Simulation summary

Task: estimate the BEEF-vdW, on RPBE's structures result for the (100) surface of Ag3Hg [Amm2] (slab: large) (remark: relaxed again to a volume 8% larger than its try's).
Answer: S adsorption energy (BEEF-vdW) -0.23 eV

Q: What does DFT-r2SCAN give for ZrPdAgAu(010) surface [Pmn2$_1$] (remark: on (010), with the saddle 0.07 eV below the gas)?
A: The E$_a$(H$_2$(g) dissociative adsorption, r2SCAN) is 0 eV.

Task: estimate the DFT-r2SCAN result for larnite (Ca$_2$SiO$_4$).
Answer: compression modulus 109 GPa
In the lab, it shows a bulk modulus of 103 GPa (powder).

Q: What does DFT-r2SCAN give for Zn$_2$Ta$_2$NF$_{11}$ [P4/mmm]?
A: The computed direct band gap is 2.55 eV and the computed band gap including spin-orbit coupling is 2.36 eV.

Q: What does r²SCAN+D4 give for Bi2SCl4 [I4/mcm]?
A: The volume per atom is 28.5 Å³ per atom.

Task: estimate the DFT-r2SCAN result for VW [Cmmm].
Answer: shear modulus G 68 GPa and E 188 GPa

Task: estimate the r²SCAN+rVV10 result for 6H-BN.
Answer: effective hole mass m$_h$* along the direction of smallest mass 0.87 mₑ, effective hole mass m$_h$* along the direction of largest mass 1.21 mₑ, energy separation between the VBM and the opposite-spin valence band edge 0.00 eV and separation ΔE between the top valence band and the next lower band at the hole band edge 0.00 eV

Task: estimate the DFT-HSE06 result for AlCrV$_2$O$_6$ [R3].
Answer: volume per atom 9.6 Å³ per atom

Task: estimate the r²SCAN+U result for Cs$_3$Ce(PO$_4$)$_2$ [P-3m1] (remark: the magnetic order is undecided).
Answer: net magnetic moment μ 0.07 μB per atom

Task: estimate the DFT-r2SCAN result for Li$_2$PtGa [F-43m].
Answer: compression modulus 92 GPa

Task: estimate the DFT-r2SCAN result for BaSnO$_3$ [P6$_3$/mmc].
Answer: volume per atom 15.1 Å³ per atom
Experimentally, BaSnO3 (Pm-3m) has a volume of 13.87 Å³/atom (diffraction).

Q: What does r²SCAN+rVV10 give for NaTa$_6$Nb$_2$Ge$_8$Sb$_8$ [P4/nmm]?
A: The ΔE$_f$ is -0.27 eV/atom.